Crystal  Symmetry  Case  Functional  Remark  Result  measured
Sn2SbO6  P42/mnm  -  r2SCAN, for the best-conducting or the mean polarisation  -  E_pl of the lowest plasmon mode (best-conducting or average polarization) 1.30 eV  -
ScAl7N8  Cm  -  HSE06, of the electrons alone, at long wavelengths  -  Δn 0.038; refractive index 2.094  -
rocksalt RaS  -  temperature: 300  DFT (r2SCAN)  -  r2SCAN Boltzmann-transport lattice thermal conductivity κ_l along the best-conducting direction at 300 K 6.53 W/(m K); mean κ_lat at 300 K with no phonon–isotope scattering (r2SCAN phonon BTE) 6.53 W/(m K); relative weight of four-phonon processes in the scattering of heat-conducting phonons at 300 K (r2SCAN Boltzmann transport) 19.6 %; phonon mean free path at 50% cumulative lattice thermal conductivity at 300 K (BTE, r2SCAN) 148.3 nm; BTE-calculated LTC along the a axis at 300 K using r2SCAN 6.53 W/(m K); b-axis lattice thermal conductivity at 300 K from the Boltzmann transport equation with r2SCAN 6.53 W/(m K)  -
Ge3P4  P-43m  -  a fit to the RPA's screening (on r2SCAN's bands)  -  inverse range of the dielectric screening 1.26 Å⁻¹  -
Ca2Al2O5  P-3m1  -  DFT (r2SCAN)  -  E_form -3.15 eV per atom  Ca2Al2O5 (phase not stated): formation enthalpy -704 kcal/mol (298 K)
ordered Sn0.5Ge0.5O2  P2/c  temperature: 300, bands: hse06, carriers: electrons, doping: 19  r2SCAN's bands fitted to HSE06's (with spin-orbit coupling)  -  HSE06+SOC band gap of the bands used 3.53 eV  -
BeO  F-43m  temperature: 300  Boltzmann equation in r2SCAN  -  directionally averaged lattice contribution to the thermal conductivity at 300 K (DFT, r2SCAN) 459.1 W/(m K); lattice contribution to the thermal conductivity along the least conducting axis at 300 K, calculated by solving the BTE with the r²SCAN functional 459.08 W/(m K); ratio of largest to smallest principal lattice thermal conductivity at 300 K from the phonon Boltzmann equation at the r²SCAN level 1.00; mean phonon Γ/ω at 300 K (r2SCAN BTE) 0.16 %; off-diagonal share of the lattice thermal conductivity at 300 K from r2SCAN Boltzmann transport 0.24 %  BeO (alpha, P63mc): thermal conductivity 2.72 W/(cm K) (300 K)
NiGe2O5  R3  -  r2SCAN+U  -  largest atom-resolved magnetic moment 1.70 μB; saturation magnetic polarisation J_s 0.00 T; energetic preference for ferromagnetism over the lowest-lying alternative ordering -11 meV per magnetic atom  -
TiVC2  P63/mmc  -  DFT (r2SCAN)  -  volume per atom 9.5 A^3/atom  -
MgNbVIr3Sb3  Cm  gap: G0W0, wavelength: 365, period: 100, width: 30, height: 150  r2SCAN with the gap of G0W0@r2SCAN, with independent particles  -  film refractive index at 365 nm 3.63; optical constant k of the film at 365 nm 2.47  -
Pt2TiO6  P-31m  -  hybrid DFT (HSE06)  -  calculated direct gap E_g^dir 3.57 eV  -
NaGa3N3H  P3m1  -  hybrid DFT (HSE06)  -  E_form -0.43 eV per atom  -
MnFeS2(01-11) surface  P-3m1  -  DFT (r2SCAN)  -  surface formation energy 0.38 J m⁻²  -
ordered Ba0.75Ca0.25CeP2  R-3m  -  DFT (r2SCAN)  -  calculated band-gap energy 0.71 eV  -
LaZnSb2  P21/c  -  r2SCAN, from the Fermi surface  -  average Drude plasma frequency 3.01 eV  -
ordered Na2PdTe0.25S1.75  Pm  -  HSE06 with spin-orbit coupling  -  CBM spin splitting (HSE06) 24 meV; HSE06 band-gap energy (SOC included) 1.62 eV; uniaxial share of the spin texture around the valence band maximum, calculated with HSE06 99 %; HSE06 spin splitting at the valence band maximum 11 meV; VBM k-linear spin-splitting strength (HSE06+SOC) 0.28 eV Å; HSE06+SOC band gap indirectness (E_dir − E_g) 0.51 eV  -
Hf10CuGa2Sb5  Cm  -  r2SCAN+rVV10  -  volume per atom 19.7 A^3/atom  -
TiSnO3  P-31c  -  DFT (r2SCAN)  -  incompressibility 32 GPa  TiSnO3 (R-3): bulk modulus 23 GPa (synchrotron powder diffraction in a diamond anvil cell to 19 GPa)
MgMnPd  P4/nmm  -  DFT (r2SCAN)  -  largest atom-resolved magnetic moment 3.98 μB; saturation magnetic polarisation J_s 0.00 T; abs(P(E_F)) 0.00 %; energetic preference for ferromagnetism over the lowest-lying alternative ordering -196.5 meV per magnetic atom  -
Sr2AlWO6  Fm-3m  -  r2SCAN+rVV10  -  E_form -3.06 eV per atom  -
La3TiBi5  P63/mcm  -  DFT (r2SCAN)  -  elastic shear modulus 30 GPa; elastic modulus 76 GPa  -
MoSiN4  R3m  -  hybrid DFT (HSE06)  -  hole Fermi surface complexity factor (HSE06) 4.5; m_h* in the lightest direction (HSE06) 0.46 m_e; largest principal hole effective mass (HSE06) 48.66 m_e; smallest HSE06 direct gap between the top two valence bands near the band edge 1.46 eV; assured HSE06 complexity factor for holes 4.5; assured hole density-of-states effective mass (HSE06) 1.85 m_e  -
BaZrS3(10-11) surface  P63/mmc  -  r2SCAN+U  perhaps lowered by a distortion  surface formation energy 0.57 J m⁻²  -
LiAs3O8  Cmmm  -  hybrid DFT (HSE06)  -  calculated direct gap E_g^dir 2.35 eV; calculated E_g^SOC 2.35 eV  -